First-principles data

## HfZrS2Se2, two-dimensional (2D) nanosheet, -2% equibiaxial in-plane strain
DFT (PBE) results
CBM depth below vacuum: 5.32 eV

## rock-salt SnS [Fm-3m]
LAK results
mean atomic volume: 26.4 A^3/atom
lab value: volume = 24.39 Å³/atom (diffraction)

## Y2CoGa8 [P4/mmm], (110) biaxial strain, ε = +0.8%
DFT-LDA results
mean atomic volume: 17.0 A^3/atom

## Ag4AsH [R-3m]
PET-MAD-S 1.6 (machine-learned potential) results
second-order elastic constant C11: 94.30 GPa
second-order elastic constant C12: 91.72 GPa
second-order elastic constant C13: 69.30 GPa
second-order elastic constant C33: 174.0 GPa
second-order elastic constant C44: -1.05 GPa

## AgBr [Fm-3m]
PBE+rVV10L results
mean atomic volume: 24.1 A^3/atom
lab value: volume = 24.07 Å³/atom (diffraction)

## Y2MnCoPb2 [P-4m2]
DFT-LDA results
calculated bandgap energy: 0.00 eV

## LaH2F [P6/mmm], uniaxially strained by -1% along [11-20]
DFT (PBE) results
E(ε) − E(0): 0.568 meV/atom
axial stress under uniaxial loading (tensile positive): -1.002 GPa

## IrCoNi2Si4 [Pm], -3% biaxial strain in the (001) plane
GFN1-xTB (tight binding) results
remark: doubtful: it relaxed to a cell whose proportions differ from the given one's by over 8%
E(ε) − E(0): 15.12 meV/atom
average in-plane stress (σ_xx + σ_yy)/2 (tensile > 0): -5.804 GPa

## CoNiGeSi [P21], uniaxially strained by +1.2% along [010]
DFT (PBE) results
lattice constant a: 4.546 angstrom
unit-cell parameter b: 4.640 angstrom
unit-cell parameter c: 4.561 angstrom
mass density: 7.537 g/cm^3
avg. NN distance r_NN: 2.354 angstrom
distance from cobalt to the closest atom in its first coordination shell: 2.315 angstrom

## KNdTe2 [R-3m]
DFT (PBEsol) results
average DOS within approximately ±0.2 eV of the Fermi level: 1.678 states/eV per atom
Fermi-surface average of v_F: 0.529 10⁵ m/s
spin polarisation of the electronic states near the Fermi level: 99.74 %
highest spin moment of any atom: 2.986 μB

## In3AlN4 [Pm]
PET-OMat-S+D3(BJ) (machine-learned potential) results
mean atomic volume: 14.3 A^3/atom

## Li8Se3O [Pm-3m]
HSE06@PBE results
calculated E_g^dir: 3.354 eV